Calculated properties

crystal  symmetry  case  method  remark  result  lab value
Au2 Hg1 Se4 Si1  I-42m, tetragonal  -  vdW-DF2  -  theoretical band gap 0.0 eV  -
C<sub>6</sub>H<sub>5</sub>BrN<sub>2</sub>  P-1, triclinic  at 1 GPa  r2SCAN+D4  -  volume 11 Å³ per atom  -
SrSO  Imm2  -  HSE06 hybrid DFT  -  formation energy -1.8 eV per atom  -
Cd2 Pb4 S3 Se3  P1, triclinic  on the lattice of Cd2Hg4Se3S3  M06-SX  -  theoretical band gap 1.9 eV  -
B2 Co3 Fe1  Fmm2, orthorhombic  -  PET-OMat-S (machine-learned potential)  -  lowest optical phonon at the zone centre (negative if imaginary) 152.1 cm⁻¹  -
Ca2 Fe3 O8 Y1  P4/mmm, tetragonal  -  DFT (PBEsol)  -  density of states within about 0.4 eV of the Fermi level 0.382 states/eV per atom; spin polarisation near the Fermi level -55.34 %; largest spin moment on one atom 2.858 μB  -
Ca2 Ga3 La1 Pd1 Pt2  Amm2, orthorhombic  at 3 GPa  SG4  -  volume 19 Å³ per atom  -
D88 Mn<sub>5</sub>Ge<sub>3</sub>  -  -  TM  -  density of states within about 0.4 eV of the Fermi level 0.611 states/eV per atom; spin polarisation near the Fermi level -15.80 %; largest spin moment on one atom 3.090 μB  ordered moment 2.6 μB (hexagonal D8_8 Mn5Si3-type, for Mn, magnetometry)
Sc<sub>2</sub>S<sub>3</sub> (scandium(III) sulfide)  Fddd, orthorhombic  +1.2% biaxial strain in the (001) plane  DFT (PBEsol)  doubtful  electron effective mass 0.43 electron masses  -
Ag1 In4 Ni7  Imm2, orthorhombic  -  DFT (PBEsol)  -  volume 14 Å³ per atom  -
Fe<sub>2</sub>P<sub>2</sub>O<sub>7</sub> (ferrous pyrophosphate)  P2<sub>1</sub>/c, monoclinic  -  r2SCAN meta-GGA  -  formation energy -2.1 eV per atom  -
B1 In1 N2  P3m1, trigonal  -  DFT (PBEsol)  -  density 6.143 g/cm³; mean distance to the nearest neighbour 1.702 Å; lattice constant a 3.040 Å; lattice constant c 5.189 Å; mean distance from the In site to its 4 nearest neighbours 2.077 Å  -
As4 Ga1 In5 Sb2  P3m1, trigonal  -  PET-OMAD-S (machine-learned potential)  -  shear modulus (Hill average) 22.23 GPa; Young's modulus (Hill average) 57.87 GPa; elastic constant C11 80.17 GPa; elastic constant C12 33.10 GPa; elastic constant C13 29.69 GPa; elastic constant C33 92.38 GPa  -
Cd1 Sb2 Sr2  Cmc2<sub>1</sub>, orthorhombic  -  HSE06 hybrid DFT  -  density 5.168 g/cm³; mean distance to the nearest neighbour 3.070 Å; lattice constant a 4.771 Å; lattice constant b 17.96 Å; lattice constant c 7.968 Å; mean distance from the Sr site to its first shell of neighbours 3.388 Å  -
Mg1 Pd3  Pmmn, orthorhombic  at 12 GPa  PET-OMat-S (machine-learned potential)  -  volume 15 Å³ per atom  -
Ni5 Pd2 Zn1  I4/mmm, tetragonal  -  MACE-MPA-0 (machine-learned potential)  -  lowest optical phonon at the zone centre (negative if imaginary) 119.6 cm⁻¹  -
Np1 Pd2 Si2  I4/mmm, tetragonal  +1.2% biaxial strain in the (110) plane  HSE06 hybrid DFT  not the ground state  theoretical band gap 0.0 eV  -
Ta3N5  Cmcm  +2.25% shear strain between [001] and [010]  PBE0  -  theoretical smallest direct gap 3.090 eV  -
As2 B5 P3  C2, monoclinic  -  PET-MAD-S 1.6 (machine-learned potential)  -  lowest optical phonon at the zone centre (negative if imaginary) 223.3 cm⁻¹  -
O8 Se2 Sr1 Tl2  R-3m, rhombohedral  -  DFT (PBEsol)  -  electron effective mass 0.59 electron masses  -
Bi2 S4 Sr1  R-3m, rhombohedral  R-3m order with 40% unlike pairs  r2SCAN+D3(BJ)  -  lattice constant a 4.089 Å; lattice constant c 38.38 Å; density 5.683 g/cm³; mean distance to the nearest neighbour 2.826 Å  -
Mg2 Pt3 Sc2  R-3m, rhombohedral  +3% biaxial strain in the (0001) plane, other dimensions held  r2SCAN meta-GGA  -  mean distance to the nearest neighbour 2.720 Å; shortest distance from Pt to its first shell of neighbours 2.707 Å; longest distance from Pt to its first shell of neighbours 3.195 Å  -
B4 Ga2 N3 P3  P3m1, trigonal  -  DFT (PBEsol)  -  density of states within about 0.4 eV of the Fermi level 0.125 states/eV per atom  -
CdCr2VO6  R3  -  DFT (PBEsol)  -  lowest optical phonon at the zone centre (negative if imaginary) 106.2 cm⁻¹  -
Nb2 Ti3 V4  P-3m1, trigonal  +2% biaxial strain in the (0001) plane  HISS  -  theoretical band gap 0.0 eV  -
Cr6AlSi  P4/mmm  -  PET-OMat-S (machine-learned potential)  -  bulk modulus 151 GPa  -
wurtzite cadmium selenide  P6<sub>3</sub>mc, hexagonal  +6.75% shear strain between [0001] and [11-20]  LAK  -  electron effective mass 0.11 electron masses  unstrained CdSe (P63mc): electron mass 0.13 m_e (mean value)
O1 P1 Se2 Y4  P2/m, monoclinic  -  TPSS  -  density of states within about 0.2 eV of the Fermi level 0.383 states/eV per atom  -
MgNi5  Cmmm  -  DFT (PBEsol)  -  bulk modulus 173 GPa  -
Ba1 Ca1 O4 Sn1  Cmc2<sub>1</sub>, orthorhombic  -  r2SCAN meta-GGA  -  formation energy -2.6 eV per atom  -
Au2 Bi1 K4 P1  Amm2, orthorhombic  -2% uniaxial strain along [100]  r2SCAN meta-GGA  -  volume 32 Å³ per atom  -
Al6 Co1 Ru5  Cmmm, orthorhombic  -  r2SCAN meta-GGA  -  theoretical band gap 0.0 eV  -